Q: What does r2SCAN give for orthorhombic B1 Nd1 (Cmcm, No. 63)?
A: The V/N is 20.8 Å³ per atom.

Task: estimate the r2SCAN result for orthorhombic Al1 Ca1 Mg1 (Imma, No. 74).
Answer: V/N 24.3 Å³ per atom

Q: What does PBEsol give for tetragonal Cu2 Si2 Sr1 (I4/mmm, No. 139)?
A: The V/N is 16.8 Å³ per atom.
When it is measured, the volume is 17.64 Å³/atom (diffraction).

Q: What does HSEsol give for tetragonal O1 Sr2 Te1 (P4/nmm, No. 129)?
A: The V/N is 26.3 Å³ per atom.

Q: What does r2SCAN give for tetragonal Ge2 Nb1 Zr2 (P4/mbm, No. 127)?
A: The V/N is 18.5 Å³ per atom.

Task: estimate the r2SCAN result for triclinic Ag3 Au2 (P-1, No. 2).
Answer: V/N 17.4 Å³ per atom

Q: What does r2SCAN give for lautite (CuAsS) (Pnma)?
A: The V/N is 19.3 Å³ per atom.
In experiments on it, the volume is 19.37 Å³/atom (diffraction).

Task: estimate the HSE06+D3 result for chalcopyrite-type LiPN2.
Answer: V/N 8.9 Å³ per atom
Measurements on LiPN2 (I-42d) find a volume of 9.31 Å³/atom (diffraction).

Q: What does r2SCAN+D4 give for monoclinic Li2 O11 V4 (C2, No. 5)?
A: The V/N is 11.3 Å³ per atom.

Task: estimate the r2SCAN result for rhombohedral F12 K1 Pd4 (R-3, No. 148).
Answer: V/N 14.5 Å³ per atom

Task: estimate the r2SCAN result for hexagonal Mg1 Tl1 Y1 (P-62m, No. 189).
Answer: V/N 25.3 Å³ per atom
Measurements on it find a volume of 24.92 Å³/atom (diffraction).

Q: What does r2SCAN give for tetragonal B3 Mo5 (I4/mcm, No. 140)?
A: The V/N is 11.7 Å³ per atom.

Q: What does r2SCAN+rVV10 give for Be4Te3Se (P-43m)?
A: The V/N is 21.0 Å³ per atom.

Q: What does r2SCAN give for hexagonal Fe1 Ge1 Sc1 (P-62m, No. 189)?
A: The V/N is 16.3 Å³ per atom.

Q: What does r2SCAN give for hexagonal O3 Pt1 Sr1 (P6_3mc, No. 186)?
A: The V/N is 14.5 Å³ per atom.

Q: What does r2SCANh give for orthorhombic Ba4 O10 Ti3 (Fmm2, No. 42)?
A: The V/N is 13.9 Å³ per atom.

Q: What does PBEsol give for cubic Ir3 Sn7 (Im-3m, No. 229)?
A: The V/N is 20.6 Å³ per atom.
When it is measured, the volume is 20.45 Å³/atom (diffraction).

Task: estimate the r2SCAN result for monoclinic Fe1 Mg1 O4 (P2/c, No. 13).
Answer: V/N 9.8 Å³ per atom

Q: What does r2SCAN give for monoclinic La5 Ru2 (C2/c, No. 15)?
A: The V/N is 30.1 Å³ per atom.

Task: estimate the r2SCANh result for HfTiO4 (P21212).
Answer: V/N 11.2 Å³ per atom

Q: What does r2SCAN give for trigonal Ge1 Si1 Ta1 (P3_212, No. 153)?
A: The V/N is 15.2 Å³ per atom.

Task: estimate the r2SCAN result for rhombohedral Y2Fe17 (R-3m).
Answer: V/N 13.7 Å³ per atom

Q: What does r2SCAN give for tetragonal Ni2 O6 Sr3 (I4/mmm, No. 139)?
A: The V/N is 13.1 Å³ per atom.

Q: What does HSE06 give for wurtzite GaAs (P63mc)?
A: The V/N is 22.9 Å³ per atom.
In the lab, GaAs (F-43m) shows a volume of 22.59 Å³/atom (diffraction).

Task: estimate the HSE06 result for LN-type ZnSnO3.
Answer: V/N 11.2 Å³ per atom

Q: What does r2SCANh give for rhombohedral Bi1 Mg2 N1 (R-3m, No. 166)?
A: The V/N is 17.4 Å³ per atom.

Task: estimate the r2SCANh result for monoclinic Ag1 Al1 Cd1 Te3 (Cm, No. 8).
Answer: V/N 32.1 Å³ per atom

Task: estimate the r2SCAN result for hexagonal Ge3 Mn5 (P6_3/mcm, No. 193).
Answer: V/N 14.0 Å³ per atom

Q: What does r2SCAN give for Fe2Co2Al7 (I4/mmm)?
A: The V/N is 12.3 Å³ per atom.

Q: What does r2SCAN give for orthorhombic Eu1 Gd2 Te4 (Pnma, No. 62)?
A: The V/N is 34.8 Å³ per atom.

Q: What does r2SCAN give for monoclinic Bi1 Er1 O6 Sr2 (P2_1/c, No. 14)?
A: The V/N is 14.7 Å³ per atom.

Q: What does r2SCAN give for MgGa2GeN4 (I-42m)?
A: The V/N is 11.6 Å³ per atom.